DFT results

PBEsol gives SrNi2Si2 (I4/mmm) (-2.4% biaxial strain in the (001) plane) (remark: without LO-TO splitting) an ω<sub>max</sub>(Γ) of 369 cm-1. HSE06 gives Ca<sub>3</sub>As<sub>2</sub>P (P-62m) (uniaxially strained by -0.75% along [0001]) (remark: without LO-TO splitting) an ω<sub>max</sub>(Γ) of 413 cm-1. HSE06 predicts that ZrTaSi (I4/mmm) (shear strain of +4.5% between the [001] and [100] directions) (remark: without LO-TO splitting) has an ω<sub>max</sub>(Γ) of 359 cm-1. PBEsol gives Ga4PBi3 (R3m) (remark: without LO-TO splitting) an ω<sub>max</sub>(Γ) of 322 cm-1. r²SCAN+rVV10 gives GeBi<sub>2</sub>Te<sub>4</sub> (R-3m) (uniaxially strained by -1% along [0001]) (remark: without LO-TO splitting) an ω<sub>max</sub>(Γ) of 152 cm-1. Experiment gives unstrained GeBi2Te4 (R-3m) a highest zone-centre phonon of 152 cm⁻¹ (single crystal, 300 K, Raman scattering). r2SCAN gives SnNb2O6 (C2/c) (-4.5% biaxial strain in the (001) plane) (remark: without LO-TO splitting) an ω<sub>max</sub>(Γ) of 921 cm-1. PBEsol predicts that Cs<sub>2</sub>KLuCl<sub>6</sub> (Fm-3m) (remark: without LO-TO splitting) has an ω<sub>max</sub>(Γ) of 290 cm-1. PBEsol gives CsYTe<sub>2</sub> (R3m) (remark: without LO-TO splitting) an ω<sub>max</sub>(Γ) of 178 cm-1. rVV10 gives PtMnTe<sub>4</sub> (P2/m) (remark: not the ground state; without LO-TO splitting) an ω<sub>max</sub>(Γ) of 207 cm-1. MACE-MPA-0 (machine-learned potential) predicts that Pd<sub>2</sub>Ni<sub>2</sub>GeSi (P4mm) (remark: without LO-TO splitting) has an ω<sub>max</sub>(Γ) of 395 cm-1. r2SCAN gives Mg<sub>2</sub>SiO<sub>4</sub> (Cmc2<sub>1</sub>) (remark: without LO-TO splitting) an ω<sub>max</sub>(Γ) of 899 cm-1. Experiment gives Mg2SiO4 (Fd-3m) a highest zone-centre phonon of 834 cm⁻¹ (Raman). HSEsol gives RuB (P6<sub>3</sub>/mmc) (remark: without LO-TO splitting) an ω<sub>max</sub>(Γ) of 599 cm-1. r2SCAN gives ScMn<sub>2</sub>Si<sub>2</sub> (I4/mmm) (remark: doubtful; without LO-TO splitting) an ω<sub>max</sub>(Γ) of 432 cm-1. r²SCAN+D3(BJ) predicts that CrSiTe<sub>3</sub> (R-3) (uniaxially strained by +2.4% along [1-100]) (remark: without LO-TO splitting) has an ω<sub>max</sub>(Γ) of 517 cm-1. Experimentally, CrSiTe3 (R-3) has a highest zone-centre phonon of 518 cm⁻¹ (at a low temperature, by Raman spectroscopy, on a single crystal). r2SCAN gives Ge<sub>3</sub>Si<sub>2</sub> (R-3m) (remark: without LO-TO splitting) an ω<sub>max</sub>(Γ) of 482 cm-1. r2SCAN gives In<sub>3</sub>GaN<sub>2</sub>As<sub>2</sub> (Cm) ((010) plane strained biaxially by +1%, remaining dimensions unchanged) (remark: without LO-TO splitting) an ω<sub>max</sub>(Γ) of 520 cm-1. SevenNet-0 (machine-learned potential) predicts that AgGaSSe (I2<sub>1</sub>2<sub>1</sub>2<sub>1</sub>) (remark: without LO-TO splitting) has an ω<sub>max</sub>(Γ) of 293 cm-1. PBEsol gives Sn<sub>5</sub>Ge<sub>4</sub>Si<sub>3</sub> (P3m1) (remark: without LO-TO splitting) an ω<sub>max</sub>(Γ) of 357 cm-1. HSE06 predicts that Nb3CrC4 (Pm-3m) (+2% biaxial strain in the (001) plane) (remark: without LO-TO splitting) has an ω<sub>max</sub>(Γ) of 643 cm-1. r2SCAN predicts that BaSiTeO<sub>6</sub> (P-6c2) (remark: without LO-TO splitting) has an ω<sub>max</sub>(Γ) of 815 cm-1. HSE06 predicts that RbScO<sub>2</sub> (P6<sub>3</sub>/mmc) (under an applied pressure of 4.5 GPa) (remark: without LO-TO splitting) has an ω<sub>max</sub>(Γ) of 631 cm-1. LDA predicts that MgAu2Al (P4/mmm) (remark: without LO-TO splitting) has an ω<sub>max</sub>(Γ) of 275 cm-1. r2SCAN gives Zr<sub>4</sub>Mo<sub>4</sub>Al<sub>3</sub>Ga (Amm2) ((001) plane strained biaxially by +2.4%, remaining dimensions unchanged) (remark: without LO-TO splitting) an ω<sub>max</sub>(Γ) of 341 cm-1. LDA gives BaCaAu2Bi2 (P-3m1) (remark: without LO-TO splitting) an ω<sub>max</sub>(Γ) of 194 cm-1. HSE06 gives Cd<sub>3</sub>MgS<sub>3</sub>Te (R3m) (remark: without LO-TO splitting) an ω<sub>max</sub>(Γ) of 311 cm-1. r2SCAN gives In<sub>5</sub>P<sub>3</sub>Sb<sub>2</sub> (I-4m2) (remark: without LO-TO splitting) an ω<sub>max</sub>(Γ) of 305 cm-1. r2SCAN predicts that Co<sub>2</sub>RhAl<sub>3</sub> (Cmmm) (lattice parameters set to Ru<sub>2</sub>RhAl<sub>3</sub> values) (remark: without LO-TO splitting) has an ω<sub>max</sub>(Γ) of 328 cm-1. SevenNet-0+D3(BJ) (machine-learned potential) gives monoclinic Y<sub>2</sub>O<sub>3</sub> (C2/m) (uniaxially strained by +1.5% along [100]) (remark: without LO-TO splitting) an ω<sub>max</sub>(Γ) of 592 cm-1. In the lab, unstrained Y2O3 (Ia-3) shows a highest zone-centre phonon of 592 cm⁻¹ (powder, Raman). PBEsol predicts that Al3Si2N3O4 (I-4m2) (remark: without LO-TO splitting) has an ω<sub>max</sub>(Γ) of 1017 cm-1. HSE06 predicts that VFeSb (F-43m) (under an applied pressure of 2.5 GPa) (remark: without LO-TO splitting) has an ω<sub>max</sub>(Γ) of 300 cm-1. rVV10 gives AgAuN<sub>4</sub>Te<sub>2</sub> (P-1) (uniaxially strained by +0.75% along [010]) (remark: without LO-TO splitting) an ω<sub>max</sub>(Γ) of 2295 cm-1. r²SCAN+D3(BJ) predicts that Ga5Al3TeSe7 (P3m1) (-1.5% biaxial strain in the (0001) plane) (remark: without LO-TO splitting) has an ω<sub>max</sub>(Γ) of 465 cm-1.